Calculated properties

Formula & Symmetry & System & Functional & Remark & Theoretical direct gap E$_g$,dir [eV] & experiment \\
\hline
ordered Cd$_{0.5}$Mg$_{0.5}$SnO$_3$ & R3, #146 & +1.2% biaxial strain in the (11-20) plane & HSE06 & - & 3.159 & - \\
magnesium cadmium calcium oxide Mg$_2$CdCaO$_4$ & Cm, #8 & - & HSE06@PBE & - & 3.384 & - \\
ordered Sn$_{0.4}$Ge$_{0.6}$S$_{0.2}$Se$_{0.8}$ & Cm, #8 & -1% biaxial strain in the (001) plane & r²SCAN & doubtful: the gap is so narrow that the bands may be crossed or inverted & 0.096 & - \\
indium aluminum nitride InAl$_2$N$_3$ & Cm, #8 & +3% biaxial strain in the (010) plane, other dimensions held & PBE0@PBE & - & 2.998 & - \\
ordered GaTe$_{0.75}$Se$_{0.25}$ & P3m1, #156 & +3% uniaxial strain along [0001], other dimensions held & HSE06@PBE & - & 1.091 & - \\
ordered Ga$_{0.5}$Al$_{0.5}$Sb & R3m, #160 & -4.5% uniaxial strain along [11-20] & PBE0@PBE & - & 1.438 & - \\
SnGeO2 & Cmc21 & at 4.5 GPa & HSE06@PBE & - & 2.573 & - \\
hafnium oxide (HfO$_2$) & C2/m, #12 & - & HSE06@PBE & - & 7.150 & HfO2 (monoclinic, P21/c): smallest direct gap 5.61 eV (powder, 300 K, diffuse reflectance) \\